DFT results

α-Ga2O3 in R-3c, -1.2% uniaxial strain along [0001] by PBE -> mean atomic volume 10.0 Å³ per atom; vs experiment: unstrained Ga2O3 (C2/m): volume = 10.44 Å³/atom (273 K, diffraction)
WMoS4 in P-6m2, hexagonal by SevenNet-0+D3(BJ) (machine-learned potential) -> lowest ω_opt(Γ) (< 0 if imaginary) 28.25 cm^-1
Sb4SeTe5 in P1, triclinic by SevenNet-0+D3(BJ) (machine-learned potential) -> formation energy -0.17 eV atom⁻¹
ZrWO5 in Pmc2_1, orthorhombic, on the lattice of TiWO5 by rev-vdW-DF2 -> mean nearest-neighbour (NN) spacing 1.862 Å, Zr-site bond length averaged over the 4 nearest neighbours 1.975 Å
Zr2Mo2C3Si in P6_3mc, hexagonal, +0.75% uniaxial strain along [1-100] by PBEsol -> mean atomic volume 12.6 Å³ per atom
HfZrTi2Si8 in Cm, monoclinic, at 8 GPa by PBE -> calculated bandgap 0.00 eV
LaPdGa2 in Cmmm, orthorhombic by PBE -> lattice parameter a 4.332 Å, unit cell dimension b 18.49 Å, c 4.336 Å, ρ 7.359 g/cm³, mean nearest-neighbour (NN) spacing 2.734 Å, smallest first-neighbour distance of gallium 2.519 Å
AuAg in P-6m2 by PBE -> mean atomic volume 17.8 Å³ per atom